How well do first-principles methods describe DyIr2Si2 (I4/mmm)?

Lattice constant a: calculated: GGA-PBEsol 4.041 Å | measured: 4.029 Å
Lattice constant c: calculated: GGA-PBEsol 9.895 Å | measured: 9.856 Å